Computed values

* Au3 Cu3 Ge2 Li4 in Cm, (010) biaxial strain, ε = +3.6%: DFT-PBE mean density of states in a window of roughly ±0.4 eV centred on E_F 0.313 states/eV per atom, average of the two in-plane principal stresses (tension taken as positive) 3.782 GPa
* C14 Laves phase TiFe2 in P63/mmc, ε_[11-20] = +3%, uniaxial: DFT-r2SCAN (remark: doubtful) mean density of states in a window of roughly ±0.4 eV centred on E_F 0.677 states/eV per atom, spin polarisation in the vicinity of the Fermi level -13.81 %, maximum spin magnetic moment on a single atom 2.226 μB; vs expt.: TiFe2 (P63/mmc): ordered moment 1.4 μB (for Fe, the largest, on the 6h site, at 4 K)
* C1 Ni2 S1 W2 in Pmn21: DFT-r2SCAN mean density of states in a window of roughly ±0.4 eV centred on E_F 0.517 states/eV per atom
* Re1 Se4 W1 in P21/m: optB88-vdW mean density of states in a window of roughly ±0.4 eV centred on E_F 0.334 states/eV per atom
* C1 N5 Nb2 Zr4 in P-3m1: MS2 mean density of states in a window of roughly ±0.4 eV centred on E_F 0.270 states/eV per atom
* Hf1 Nb3 O8 in Immm, (001) biaxial strain, ε = -1%: DFT-PBE mean density of states in a window of roughly ±0.4 eV centred on E_F 0.525 states/eV per atom, E_strained − E_unstrained 3.904 meV/atom, average of the two in-plane principal stresses (tension taken as positive) -5.252 GPa
* Hf5 N6 Zr1 in P2/m: vdW-DF-cx mean density of states in a window of roughly ±0.4 eV centred on E_F 0.282 states/eV per atom
* Cr2 Se1 Te1 in Amm2: RPBE mean density of states in a window of roughly ±0.4 eV centred on E_F 0.646 states/eV per atom, maximum spin magnetic moment on a single atom 3.400 μB
* S1 Sb4 Se1 in Pc: rVV10 mean density of states in a window of roughly ±0.4 eV centred on E_F 0.478 states/eV per atom
* Mo3 S8 Ta1 in P-6m2: GFN1-xTB (tight binding) (remark: doubtful: it relaxed to a cell whose proportions differ from the given one's by over 8%) mean density of states in a window of roughly ±0.4 eV centred on E_F 0.215 states/eV per atom
* VSnS4 in P2/m: DFT (LDA) (remark: not the ground state) mean density of states in a window of roughly ±0.4 eV centred on E_F 0.546 states/eV per atom, maximum spin magnetic moment on a single atom 0.568 μB
* ZrTi3Si4 in P21/m: DFT-r2SCAN (remark: doubtful: the average over energy may be far from the value at the Fermi level itself, and can even change the other way) mean density of states in a window of roughly ±0.4 eV centred on E_F 0.361 states/eV per atom
* niobium diantimonide in C2/m: PBE+SOC mean density of states in a window of roughly ±0.4 eV centred on E_F 0.264 states/eV per atom
* Hf2 Ni1 Ru1 in P4/mmm: DFT (LDA) mean density of states in a window of roughly ±0.4 eV centred on E_F 0.742 states/eV per atom
* C2 Si1 Ta3 in P63/mmc: DFT-PBE mean density of states in a window of roughly ±0.4 eV centred on E_F 0.439 states/eV per atom
* CdCoO2 in Pmc21, spins alternating (001) planes: DFT-PBEsol (remark: doubtful) mean density of states in a window of roughly ±0.4 eV centred on E_F 0.627 states/eV per atom, total energy with respect to the ferromagnetically initialised solution 9.30 meV per Co atom
* vanadium nitride in P63/mmc: DFT-r2SCAN mean density of states in a window of roughly ±0.4 eV centred on E_F 0.445 states/eV per atom
* Au1 O7 Ru1 V2 in C2: DFT-PBE (remark: doubtful) mean density of states in a window of roughly ±0.4 eV centred on E_F 0.335 states/eV per atom, spin polarisation in the vicinity of the Fermi level -62.05 %
* C1 Ge1 Si14 in P3m1, ε_[11-20] = -0.8%, uniaxial: DFT-PBEsol (remark: doubtful) mean density of states in a window of roughly ±0.4 eV centred on E_F 0.077 states/eV per atom
* Ce1 Cu1 Gd1 O4 in Cmcm: DFT-PBEsol mean density of states in a window of roughly ±0.4 eV centred on E_F 0.534 states/eV per atom, spin polarisation in the vicinity of the Fermi level 58.66 %, maximum spin magnetic moment on a single atom 6.786 μB
* Mo3 S5 Se3 Ti1 in P3m1: PBE+D3(BJ) mean density of states in a window of roughly ±0.4 eV centred on E_F 0.200 states/eV per atom
* Mo2 Re1 S8 W1 in Cm, -4.5% [010] uniaxial strain, lateral dimensions fixed: optB88-vdW mean density of states in a window of roughly ±0.4 eV centred on E_F 0.204 states/eV per atom
* Ge1 Si1 Sn2 Te8 in Pmmm: DFT-PBEsol mean density of states in a window of roughly ±0.4 eV centred on E_F 0.761 states/eV per atom
* S8 Ti2 V1 W1 in Cmm2, (001) biaxial strain, ε = +1.2%: DFT-r2SCAN mean density of states in a window of roughly ±0.4 eV centred on E_F 0.594 states/eV per atom, E_strained − E_unstrained 3.104 meV/atom, average of the two in-plane principal stresses (tension taken as positive) 2.243 GPa
* Bi1 Pd1 in P21/c: revPBE mean density of states in a window of roughly ±0.4 eV centred on E_F 0.458 states/eV per atom
* Co2RhNiP2 in P-62m, +1% uniaxial strain along [0001]: DFT-PBE (remark: doubtful) mean density of states in a window of roughly ±0.4 eV centred on E_F 0.795 states/eV per atom, spin polarisation in the vicinity of the Fermi level -48.25 %
* C2 N4 Nb3 Ta3 in Cm, (001) biaxial strain, ε = +1%: DFT-r2SCAN mean density of states in a window of roughly ±0.4 eV centred on E_F 0.325 states/eV per atom
* Cu1 Ga1 Ni4 Se8 in F-43m, (110) biaxial strain, ε = -0.75%: DFT-PBEsol mean density of states in a window of roughly ±0.4 eV centred on E_F 0.580 states/eV per atom, E_strained − E_unstrained 1.037 meV/atom
* Tl6Sb5Bi in P-4m2, on the lattice of In6Sb5Bi: optB88-vdW (remark: doubtful) mean density of states in a window of roughly ±0.4 eV centred on E_F 0.187 states/eV per atom
* Co4Ni4Si3Ge in Pm: DFT-PBE mean density of states in a window of roughly ±0.4 eV centred on E_F 0.768 states/eV per atom
* stannite Cu2CoSiS4, pressure: 5 GPa: TPSS mean density of states in a window of roughly ±0.4 eV centred on E_F 0.271 states/eV per atom, maximum spin magnetic moment on a single atom 1.990 μB
* Al6 Cu2 Mn3 Ni1 in P2/m: SCAN mean density of states in a window of roughly ±0.4 eV centred on E_F 0.396 states/eV per atom, spin polarisation in the vicinity of the Fermi level -2.77 %, maximum spin magnetic moment on a single atom 2.732 μB